Computed values

Task: estimate the r²SCAN+U+rVV10 result for VI2 (Pbcn).
Answer: total magnetic moment per atom 1.00 Bohr magnetons per atom

Q: What does PBEsol+DMFT at 600 K with a fixed double counting, paramagnetic give for CrTiGeC (P6_3mc) (double counting: fixed, kelvin: 600)?
A: The charge gap of the paramagnetic DMFT solution is 0.0 eV, the effective mass enhancement from dynamical mean-field theory is 1.3, the Sommerfeld parameter γ per f.u. in dynamical mean-field theory (DMFT) is 5.6 mJ/(mol K²), the largest screened local moment along one axis from paramagnetic DMFT is 0.4 μB and the maximum DMFT instantaneous local moment √⟨m_z²⟩ is 2.00 μB.

Task: estimate the r2SCAN result for MoVMg2O6 (R3).
Answer: largest atomic magnetic moment 1.35 μB and ferromagnetic stabilization energy relative to the lowest competing magnetic order 11 meV per magnetic atom

Q: What does r2SCAN give for Rb3AlO3 (C2/m)?
A: The formation enthalpy is -2.11 eV/atom.

Task: estimate the HSE06 result for BiLi2K (Fm-3m).
Answer: calculated minimum direct energy gap 1.22 eV and mass per unit volume 4.43 g cm⁻³

Q: What does HSE06 give for ordered Hf0.5Zr0.5AsBr (Pmm2)?
A: The calculated E_g is 0.42 eV.

Q: What does r2SCAN give for Li2CrO4 (Fd-3m)?
A: The mean longitudinal optical phonon energy ħω_LO is 72 meV.

Q: What does PBE give for CoTi2 (I4/mcm)?
A: The mean atomic volume is 14.9 Å³/atom.
Experimentally, CoTi2 (Fd-3m) has a volume of 12.70 Å³/atom (diffraction).

Task: estimate the r2SCAN result for CaLaCoO4 (C2/m).
Answer: mean atomic volume 12.1 Å³/atom

Q: What does PBE give for CrTiO4 (Cmmm)?
A: The calculated E_g is 0.00 eV.

Q: What does PBE give for cubic elpasolite YKCs2F6?
A: The formation enthalpy is -3.34 eV/atom.

Task: estimate the r²SCAN+rVV10 result for Sn2NaCl5 (I4/mcm).
Answer: calculated E_g 3.14 eV

Task: estimate the PBE result for CeCs2Cl6 (Fm-3m).
Answer: mass per unit volume 3.10 g cm⁻³, ΔE vs. competing phases -108 meV/atom and atomization energy per atom 3.70 eV/atom

Q: What does r²SCAN+rVV10 give for Cs3Ge2Cl9 (P3m1)?
A: The formation enthalpy is -1.70 eV/atom.

Task: estimate the r²SCAN+D4 result for Pt4SeS3 (P-4m2).
Answer: mean atomic volume 19.2 Å³/atom

Q: What does r²SCAN+rVV10 give for Ba(PF6)2 (P-1)?
A: The formation enthalpy is -3.19 eV/atom.

Q: What does r2SCAN give for GaFe2Si (Fm-3m)?
A: The mean atomic volume is 11.0 Å³/atom.

Task: estimate the r2SCAN result for TaHfLuO6 (Cc).
Answer: formation enthalpy -3.58 eV/atom

Q: What does r2SCAN give for Tc2PbCaO6 (Pmn2_1)?
A: The largest atomic magnetic moment is 1.53 μB, the J_s is 0.00 T and the ferromagnetic stabilization energy relative to the lowest competing magnetic order is -265 meV per magnetic atom.

Task: estimate the r²SCAN+U result for SnVO4 (Cmmm).
Answer: mass per unit volume 5.91 g cm⁻³ and ΔE vs. competing phases 23 meV/atom

Task: estimate the r2SCAN result for Cs3CeF6 (Fm-3m).
Answer: largest atomic magnetic moment 0.93 μB, J_s 0.04 T and ferromagnetic stabilization energy relative to the lowest competing magnetic order 0.0 meV per magnetic atom

Q: What does r2SCAN give for Na2SrTa2O7 (I4mm)?
A: The mean atomic volume is 13.3 Å³/atom.

Q: What does r²SCAN+rVV10 give for SO3 (P3_1)?
A: The mass per unit volume is 2.59 g cm⁻³, the ΔE vs. competing phases is 24 meV/atom and the atomization energy per atom is 4.05 eV/atom.
In experiments on SO3 (phase not stated), the cohesive energy is 1480.8 kJ/mol (298 K). In experiments on SO3 (γ, Pna21), the density is 2.29 g/cm³.

Task: estimate the PBEsol, harmonic result for KN3 (P4/mmm).
Answer: lowest Γ-point optical phonon frequency (PBEsol, negative if imaginary) 83 cm⁻¹, PBEsol maximum zone-center phonon frequency without the nonanalytic term 2141 cm⁻¹, lowest phonon frequency at cell-doubling q-points (PBEsol, negative if imaginary) -13 cm⁻¹ and maximum phonon frequency (PBEsol) 2216 cm⁻¹
In experiments on KN3 (I4/mcm), the highest zone-centre phonon is 2002 cm⁻¹ (infrared).